First-principles data

[r²SCAN] Mo2Nb2CN3 (I4/mmm), at 10 GPa: unit-cell edge length a = 4.326 angstrom, length of lattice vector c = 8.749 angstrom, density = 8.757 g cm⁻³, average distance from each atom to its closest neighbor = 2.154 angstrom, average distance from the Mo site to its 6 nearest neighbors = 2.171 angstrom
[PET-OMat-S (machine-learned potential)] Ru3Cu (Pmm2): E_f = 0.23 eV per atom
[MACE-MPA-0+D3(BJ) (machine-learned potential)] trigonal Se (P3221), +1% uniaxial strain along [0001] (remark: doubtful: it relaxed to a cell whose proportions differ from the given one's by over 8%): average volume per atom = 28.7 Å³ per atom; vs experimental value: unstrained Se (P3121): volume 26.10 Å³/atom (diffraction)
[GGA-PBE] perovskite KNiF3, under uniaxial strain of +2.4% in the [110] direction: largest atomic spin magnetic moment = 1.541 μ_B, E_strained − E_unstrained = 1.951 meV atom⁻¹, axial stress under uniaxial loading (tensile positive) = 2.098 GPa; vs experimental value: unstrained KNiF3 (perovskite, Pm-3m): ordered moment 2.2 μB (for Ni)
[PET-MAD-S 1.6+D3(BJ) (machine-learned potential)] Cs2Pb2Cl3Br3 (Pmm2) (remark: without LO-TO splitting): highest optical phonon frequency at Γ = 233 cm-1
[optB86b-vdW] monoclinic ordered W0.4Mo0.6 (C2/m, #12), uniaxial strain ∥ [001]: +2%, transverse dimensions constant: density of electronic states g(E) within roughly 0.2 eV on either side of the Fermi level = 0.581 states/eV per atom
[r²SCAN] h-BN (P63/mmc, #194), under uniaxial strain of -0.8% in the [1-100] direction (remark: doubtful): orientationally averaged effective hole mass (harmonic average) = 1.242 mₑ
[LDA] TlBr, 2D sheet: CBM depth below vacuum = 2.59 eV